Calculated properties

[optB88-vdW] SrMgAl₂ in R3m: density of states within about 0.2 eV of the Fermi level = 0.568 states/eV per atom, mean Fermi velocity = 5.032 10⁵ m/s
[DFT (PBEsol)] SiO₂ in C222₁, under an applied pressure of 2 GPa: volume = 14 Å³ per atom [observed: SiO2 (C2221) at ambient pressure: volume 15.08 Å³/atom (diffraction)]
[r2SCAN meta-GGA] LiCa2NS in P4/mmm: volume = 18 Å³ per atom
[r2SCAN meta-GGA] Ca₂Ge in Fm3̄m, under biaxial strain of +1.5% in the (001) plane, other dimensions fixed: theoretical smallest direct gap = 0.817 eV